crystal, space group, functional, remark, result, measured
Ba2NiWO6, Fm-3m, HSE06+D3, in its own antiferromagnetic order, net spin moment 0.0 μB/atom, -
AuIn2, Fm-3m, r2SCAN meta-GGA, -, ΔH_f -0.3 eV per atom, formation enthalpy -18 kcal/mol (298.15 K)
zinc-blende ZnSe, F-43m, LAK, -, mean atomic volume 24 A^3/atom, volume 22.76 Å³/atom (diffraction)
α-boron suboxide, -, BLYP, -, G_iso 210 GPa; isotropic modulus of elasticity E 477 GPa; isotropic Poisson's ratio 0.137; second-order elastic constant C11 578 GPa; second-order elastic constant C12 110 GPa; second-order elastic constant C13 43.8 GPa, "shear modulus 204 GPa (isotropic average), Young's modulus 470 GPa (ceramic, 298 K, with <1% boron, extrapolated to zero porosity)"